Calculated properties

Compound, Space group, Case, observed, Functional, Result
MoBAs2O9, P4cc, -, -, r²SCAN+U, calculated electronic band gap 2.09 eV
Tl2Ca4O5, P-3m1, -, -, hybrid DFT (HSE06), calculated min. direct gap 2.69 eV
Cs2AgIrCl6, Fm-3m, -, -, DFT-PBE, formation energy from the elements -1.13 eV per atom
ordered Rb2SiSe1.5S1.5, Cm, -, -, r²SCAN+rVV10, crystallographic density Dx 3.30 g/cm^3; E_coh 3.75 eV per atom
LiTiF4, I4_1md, -, -, DFT (r2SCAN), formation energy from the elements -3.48 eV per atom
BaCuBS3, Pnma, -, -, DFT (r2SCAN), V/N 22.0 Å³ per atom
Rb2Pt3S4, Fmmm, -, -, DFT (r2SCAN), crystallographic density Dx 6.42 g/cm^3; ΔE vs. competing phases -2 meV/atom; E_coh 4.23 eV per atom
Mg3Tc2H15, R3, -, -, DFT (r2SCAN), V/N 9.3 Å³ per atom
ordered Cs0.5Li1.5CdSe2, I-4m2, -, -, DFT (r2SCAN), V/N 25.8 Å³ per atom
Cs2AgFeCl6, Fm-3m, -, -, a test of r²SCAN+U's magnetic order (no splitting calculated), HSE06 mean altermagnetic band splitting 0.000 eV
CdInGaTe4, I-4, -, -, hybrid DFT (HSE06), formation energy from the elements -0.50 eV per atom
Pb2FeTaO6, Amm2, -, -, r²SCAN+U, calculated electronic band gap 2.44 eV
CeAuGa, Imm2, -, -, DFT (r2SCAN), net magnetization 0.36 μ_B/atom
CsSbF6, F-43m, -, -, PBE0, net magnetization 0.00 μ_B/atom
SrBi2F8, C2/m, -, -, DFT (r2SCAN), V/N 14.3 Å³ per atom
Ti5Ge3, P63/mcm, -, -, DFT (r2SCAN), crystallographic density Dx 5.92 g/cm^3; ΔE vs. competing phases -54 meV/atom; E_coh 5.13 eV per atom; total density of states (TDOS) at EF 0.55 per eV per atom
ordered Se4I0.5Br0.5, P1, -, -, rev-vdW-DF2, formation energy from the elements 0.05 eV per atom
Ba3Si6O12N2, P-3, -, -, r²SCAN+rVV10, formation energy from the elements -2.98 eV per atom
GdBiS3, R3c, -, -, r²SCAN+rVV10, bulk modulus B0 67 GPa
NiPCl8, F-43m, -, -, r²SCAN+rVV10, formation energy from the elements -0.79 eV per atom
CaSiP2, I-42d, -, -, r²SCANh, calculated min. direct gap 2.33 eV; crystallographic density Dx 2.50 g/cm^3; ΔE vs. competing phases 27 meV/atom
HfOCl, Pmmn, -, -, "the learned potential PET-MAD, at its own relaxed structure and not DFT's", V (MLIP-relaxed) 19.11 Å³ per atom; MLIP formation energy of the MLIP-relaxed structure -2.593 eV per atom; energy above hull after MLIP-only relaxation 226 meV/atom
Li2Co2(PO4)(P2O7), P1, element: Li, -, DFT (r2SCAN), energy relative to competing phases after complete removal of lithium 58 meV/atom
Ba2YInTe5, Cmc21, -, "band gap 1.36 eV (powder, diffuse reflectance)", hybrid DFT (HSE06), calculated min. direct gap 1.41 eV